Calculated properties

TbMoO₄Cl (space group C2/m, no. 12)
functional: DFT-HSE06
remark: 4f levels left out
computed E_g^dir: 4.20 eV

Cu₂WO₄ (space group P1̄, no. 2)
functional: DFT-HSE06
computed E_g^dir: 2.68 eV
mass per unit volume: 6.52 g/cc
formation energy ΔE_cp relative to the most competing phases: 37 meV atom⁻¹
measured: Cu2WO4 (P1): band gap 1.97 eV (powder, diffuse reflectance)

kyawthuite (BiSbO4) (space group C2/c)
functional: DFT-HSE06
computed E_g^dir: 4.41 eV
computed E_g^SOC: 4.10 eV

CdIn₄Sb₄S (space group R3m, no. 160)
functional: HSE06+D3
computed E_g^dir: 0.42 eV
computed E_g^SOC: 0.16 eV
mass per unit volume: 5.70 g/cc
formation energy ΔE_cp relative to the most competing phases: 39 meV atom⁻¹

wurtzite cadmium(II) oxide
functional: DFT-HSE06
computed E_g^dir: 1.11 eV
measured: CdO (Fm-3m): smallest direct gap 2.35 eV (295 K)

CuHg₂AlS₄ (space group I4̄, no. 82)
functional: DFT-HSE06
computed E_g^dir: 1.38 eV
mass per unit volume: 5.86 g/cc
formation energy ΔE_cp relative to the most competing phases: 7 meV atom⁻¹

BaTa₂V₂O₁₁ (space group R3̄m, no. 166)
functional: DFT-HSE06
computed E_g^dir: 4.11 eV
computed E_g^SOC: 4.01 eV
measured: band gap 2.36 eV (powder, UV-vis diffuse reflectance)

SnGeO₃ (space group R3̄, no. 148)
functional: HSE06+D3
computed E_g^dir: 3.86 eV
mass per unit volume: 5.60 g/cc
formation energy ΔE_cp relative to the most competing phases: 20 meV atom⁻¹

ordered CuInTe₁.₅S₀.₅ (space group C2, no. 5)
functional: DFT-HSE06
computed E_g^dir: 0.99 eV

Ga2Al4O9 (space group P-3c1)
functional: r2SCANh
computed E_g^dir: 6.67 eV
mass per unit volume: 4.93 g/cc
formation energy ΔE_cp relative to the most competing phases: 15 meV atom⁻¹

triclinic zinc molybdenum oxide
functional: DFT-HSE06
computed E_g^dir: 5.37 eV
mass per unit volume: 4.26 g/cc
formation energy ΔE_cp relative to the most competing phases: -23 meV atom⁻¹
measured: optical gap 3.96 eV (roughly, as the cut-off of a 2 mm thickness, at an unstated temperature, by optical transmission, on a single crystal), density 4.34 g/cm³

Cs₂LiTbCl₆ (space group Fm3̄m, no. 225)
functional: DFT-HSE06
remark: 4f levels left out
computed E_g^dir: 6.39 eV

olivine-type sodium fluoroberyllate
functional: DFT-HSE06
computed E_g^dir: 9.23 eV

Cs2Li3GaO4 (space group Ibam)
functional: DFT-HSE06
computed E_g^dir: 5.53 eV
computed E_g^SOC: 5.50 eV
mass per unit volume: 4.68 g/cc
formation energy ΔE_cp relative to the most competing phases: -18 meV atom⁻¹

β-strontium carbodiimide
functional: DFT-HSE06
computed E_g^dir: 5.36 eV

ordered W₀.₇₅Mo₀.₂₅S₂ (space group P6̄m2, no. 187)
functional: DFT-HSE06
computed E_g^dir: 1.89 eV
measured: W0.75Mo0.25S2 (alloy, P63/mmc): band gap 2.27 eV (1 layer, 300 K, scanning tunnelling spectroscopy)